Within WC, orthorhombic W₂MoO₉ in Cmmm (remark: doubtful: the gap is so narrow that the bands may be crossed or inverted) is found to have a calculated bandgap energy of 0.12 eV. Within GGA-PBEsol, monoclinic Ge₂BiSbS₅ in Cm (remark: doubtful) is found to have a calculated bandgap energy of 0.17 eV. trigonal K₃NaSe₂O₈ was studied in rVV10, where its calculated bandgap energy equals 3.79 eV. Within HSE, monoclinic Hf₃ZrSe₅Te₃ in Pm ((001) biaxial strain, ε = -3%) is found to have a calculated bandgap energy of 0.00 eV. trigonal W₂MoCrN₄ in P-3m1 ([0001] axis strained by -3%, remaining dimensions unchanged) was studied in r2SCAN+rVV10 (remark: doubtful), where its calculated bandgap energy equals 0.00 eV. cubic Al₄SbAs₃ in P-43m ((001) biaxial strain, ε = +1.5%) was studied in HSE06@PBE, where its calculated bandgap energy equals 1.23 eV. ZnSnN2 in R-3m was studied in optB88-vdW, where its calculated bandgap energy equals 0.29 eV. trigonal HgMg₃S₄ in P3m1 was studied in DFT-LDA, where its calculated bandgap energy equals 1.07 eV. Within PBE+D3(BJ), demicheleite-(Br) (BiSBr) is found to have a calculated bandgap energy of 1.88 eV. When it is measured, the band gap is 1.95 eV (experimental value quoted from Springer Materials). tetragonal LaZnSbS in P4/nmm ((100) biaxial strain, ε = -4.5%) was studied in GGA-PBE, where its calculated bandgap energy equals 0.00 eV. CsAu3AsCl in P3m1 (on the lattice of CsAu3PCl) was studied in GW (G0W0 from PBE), where its calculated bandgap energy equals 0.91 eV. Within HSE06@PBE, orthorhombic NaAlAsI in Fmmm ((010) biaxial strain, ε = -1%) is found to have a calculated bandgap energy of 1.91 eV. Within HSE, NaCuH2Te2 in Pccm is found to have a calculated bandgap energy of 2.32 eV. InGaSSe in P3m1 was studied in PW91, where its calculated bandgap energy equals 0.63 eV. tetragonal TaTiRu₂ in P4/mmm (+3% equibiaxial strain in (100), other strain components zero) was studied in DFT-LDA, where its calculated bandgap energy equals 0.00 eV. MoCo3GeSi3 in R3 (at 4 GPa) was studied in LAK, where its calculated bandgap energy equals 0.00 eV.